{"compound": "W", "space_group": "Im-3m", "method": "DFT (PBEsol)", "average volume per atom [A^3/atom]": 16, "experiment": "volume = 15.85 Å³/atom (298 K, diffraction)"}
{"compound": "hexagonal ScTlS₂", "space_group": "P6₃/mmc, no. 194", "system": "(101̄0) biaxial strain, ε = -2%", "method": "DFT (PBEsol)", "average volume per atom [A^3/atom]": 22}
{"compound": "trigonal ZrSiGe₂", "space_group": "P3m1, no. 156", "method": "DFT (PBE)", "average volume per atom [A^3/atom]": 26}
{"compound": "Nb₇Co₆ mu phase", "system": "under uniaxial strain of +0.5% in the [0001] direction", "method": "DFT (PBEsol)", "average volume per atom [A^3/atom]": 14}
{"compound": "Rb4Pd3Ni3S8", "space_group": "C2", "system": "-1% biaxial strain in the (001) plane", "method": "r²SCAN+rVV10", "average volume per atom [A^3/atom]": 23}
{"compound": "alpha-GeTe", "space_group": "R3m", "method": "PW91", "average volume per atom [A^3/atom]": 28, "experiment": "GeTe (Fm-3m): volume = 27.16 Å³/atom (diffraction)"}
{"compound": "tetragonal perovskite barium titanium oxide", "method": "CHGNet 0.3.0+D3(BJ) (machine-learned potential)", "average volume per atom [A^3/atom]": 13, "experiment": "volume = 12.85 Å³/atom (diffraction)"}
{"compound": "monoclinic ordered Sn₀.₂₅Ge₀.₇₅Se₀.₂₅Te₀.₇₅", "space_group": "Cm, no. 8", "system": "(001) biaxial strain, ε = -1%", "method": "DFT (PBE)", "average volume per atom [A^3/atom]": 28}
{"compound": "trigonal ordered In₀.₅Ga₀.₅P", "space_group": "P3m1, no. 156", "system": "(0001) biaxial strain, ε = -3%", "method": "GFN1-xTB (tight binding)", "average volume per atom [A^3/atom]": 23}
{"compound": "CuZr", "space_group": "Pm-3m", "system": "+0.5% uniaxial strain along [110]", "method": "PET-OMat-S (machine-learned potential)", "average volume per atom [A^3/atom]": 17}
{"compound": "monoclinic LiGaV₂O₇", "space_group": "C2, no. 5", "method": "PBE+U", "average volume per atom [A^3/atom]": 12}
{"compound": "orthorhombic ordered In₀.₅Ga₀.₅Sb₀.₅As₀.₅", "space_group": "Pmm2, no. 25", "method": "PET-MAD-S 1.6 (machine-learned potential)", "average volume per atom [A^3/atom]": 29}
{"compound": "rhombohedral Pt₂In₃Sn", "space_group": "R3m, no. 160", "method": "DFT (PBE)", "average volume per atom [A^3/atom]": 23}
{"compound": "hexagonal Dy₃Ni₇B₂", "space_group": "P6₃/mmc, no. 194", "method": "DFT (PBE)", "average volume per atom [A^3/atom]": 13, "experiment": "volume = 13.33 Å³/atom (diffraction)"}
{"compound": "trigonal ordered Mg₀.₅Zn₀.₅O", "space_group": "P3m1, no. 156", "method": "DFT (PBEsol)", "average volume per atom [A^3/atom]": 12}
{"compound": "orthorhombic ZrWO₅", "space_group": "Pmm2, no. 25", "method": "PET-MAD-S 1.6 (machine-learned potential)", "average volume per atom [A^3/atom]": 13}
{"compound": "tetragonal Ga₂AlSb₃", "space_group": "I4̄m2, no. 119", "system": "(001) biaxial strain, ε = -1%", "method": "MACE-MPA-0 (machine-learned potential)", "average volume per atom [A^3/atom]": 30}
{"compound": "cubic actinium dihydride", "space_group": "Fm3̄m, no. 225", "system": "under uniaxial strain of -1.5% in the [111] direction", "method": "r2SCAN meta-GGA", "average volume per atom [A^3/atom]": 17}
{"compound": "tetragonal SnTiO₂S", "space_group": "P4/mmm, no. 123", "method": "SevenNet-0 (machine-learned potential)", "average volume per atom [A^3/atom]": 15}
{"compound": "trigonal ordered InP₀.₅Sb₀.₅", "space_group": "P3m1, no. 156", "method": "optB88-vdW", "average volume per atom [A^3/atom]": 32}
{"compound": "orthorhombic ordered In₀.₅Ga₀.₅Te", "space_group": "I222, no. 23", "method": "DFT (PBE)", "average volume per atom [A^3/atom]": 31}
{"compound": "rhombohedral Al₂NP", "space_group": "R3m, no. 160", "system": "under uniaxial strain of -0.5% in the [11̄00] direction", "method": "DFT (PBEsol)", "average volume per atom [A^3/atom]": 15}
{"compound": "GaInAsBi", "space_group": "Pmm2", "method": "PET-OMat-S (machine-learned potential)", "average volume per atom [A^3/atom]": 32}
{"compound": "1T-hafnium diselenide", "space_group": "P3̄m1, no. 164", "method": "DFT-LDA", "average volume per atom [A^3/atom]": 23}
{"compound": "β-silicon carbide", "system": "(110) biaxial strain, ε = +1.5%", "method": "PBEsol+D3(BJ)", "average volume per atom [A^3/atom]": 10, "experiment": "unstrained SiC (F-43m): volume = 10.35 Å³/atom (diffraction)"}
{"compound": "orthorhombic Ga₂In₃AlN₆", "space_group": "Amm2, no. 38", "method": "r2SCAN meta-GGA", "average volume per atom [A^3/atom]": 11}
{"compound": "HfO2", "space_group": "Pca21", "system": "+3% biaxial strain in the (001) plane", "method": "DFT (PBEsol)", "average volume per atom [A^3/atom]": 11, "experiment": "unstrained HfO2 (P21/c): volume = 11.53 Å³/atom (diffraction)"}
{"compound": "trigonal SnSi₁₁", "space_group": "P3m1, no. 156", "method": "DFT (PBEsol)", "average volume per atom [A^3/atom]": 21}
{"compound": "half-Heusler NbCoSn", "system": "(001) biaxial strain, ε = +1.5%", "method": "DFT (PBEsol)", "average volume per atom [A^3/atom]": 17, "experiment": "unstrained NbCoSn (F-43m): volume = 17.57 Å³/atom (diffraction)"}
{"compound": "rhombohedral ordered AlP₀.₅As₀.₅", "space_group": "R3m, no. 160", "method": "DFT (PBE)", "average volume per atom [A^3/atom]": 22}
{"compound": "tetragonal LaMnFeGe₂", "space_group": "I4̄m2, no. 119", "method": "PET-OMat-S (machine-learned potential)", "average volume per atom [A^3/atom]": 18}
{"compound": "hexagonal titanium orthosilicate", "space_group": "P6₃, no. 173", "method": "DFT (PBEsol)", "average volume per atom [A^3/atom]": 21}